Compound & Space group & System & observed & Method & Result \\
\hline
CrSb2 & Fdd2 & -1.5% biaxial strain in the (010) plane & unstrained CrSb2 (I4/mcm): saturation moment per atom 0.4 μB (saturation moment) & PBE & magnetic moment 0.00 Bohr magnetons per atom \\
MgScGaSnN$_4$ & Pm, No. 6 & +3.6% biaxial strain in the (100) plane, other dimensions held & - & PBEsol & E$_{strain}$ 33.83 meV/atom; avg. in-plane stress (+ = tension) 10.42 GPa \\
Ga$_2$NSb & P3m1, No. 156 & - & - & r2SCAN & DOS within ~0.4 eV of E$_F$ 0.260 states/eV per atom \\
Zr$_2$CN & P4/mmm, No. 123 & - & - & PBEsol & DOS within ~0.2 eV of E$_F$ 0.250 states/eV per atom; mean carrier speed at the Fermi energy 8.052 10⁵ m/s \\
Cd2HgS3 & Imm2 & -2.25% biaxial strain in the (001) plane, other dimensions held & - & PBE & lowest zone-centre optic mode frequency (negative when imaginary) 22.77 cm^-1 \\
NiAgCu$_2$ & P2$_1$/m, No. 11 & -3% biaxial strain in the (010) plane & - & EAM (force field) & volume 13.1 A^3/atom \\
ordered SrHf$_{0.5}$Zr$_{0.5}$O$_3$ & P4/mcc, No. 124 & -0.75% biaxial strain in the (001) plane & - & PBE & E$_{strain}$ 1.524 meV/atom; avg. in-plane stress (+ = tension) -2.158 GPa \\
La$_2$ScAlO$_6$ & P4/mmm, No. 123 & - & - & rSCAN & calculated band-gap energy 3.41 eV \\
K4NaCl5 & C2/m & - & - & PBE & hole effective mass (harmonic mean over directions) 1.759 m0 \\
antiperovskite Sc3InB & Pm-3m & at 6 GPa & - & LDA & DOS within ~0.2 eV of E$_F$ 1.127 states/eV per atom \\
A15 Mo3Os & Pm-3n & -1.2% biaxial strain in the (001) plane & - & PET-OMat-S (machine-learned potential) & E$_{strain}$ 7.165 meV/atom; avg. in-plane stress (+ = tension) -6.452 GPa \\
ordered NbWSe$_{3.5}$Te$_{0.5}$ & P3m1, No. 156 & - & - & PBE+D3(BJ) & ΔE$_f$ -0.63 eV per atom \\
GeSi3 & P2/m & +0.5% uniaxial strain along [100] & - & GFN1-xTB (tight binding) & E$_{strain}$ 0.253 meV/atom; applied uniaxial stress (σ > 0 for tension) 0.715 GPa \\
TiGeO$_4$ & P$\bar{4}$2$_1$m, No. 113 & - & - & LDA & calculated E$_g$^dir 1.322 eV \\
CoNi$_2$Cu & P2/m, No. 10 & -1.6% uniaxial strain along [010] & - & PBEsol & volume 10.5 A^3/atom \\
orthorhombic ZnGeN$_2$ & Pna2$_1$, No. 33 & -2.4% biaxial strain in the (001) plane & ZnGeN2 (Pna21): a = 5.467, b = 6.446, c = 5.191 Å (powder XRD, on the paper's own axes) & PBE & unit-cell edge length a 5.378 Å; lattice constant b 6.340 Å; c 5.308 Å; mass density 6.093 g/cm3; average nearest-neighbor distance ⟨d$_{NN}$⟩ 1.896 Å; min. Zn–1NN distance 2.016 Å \\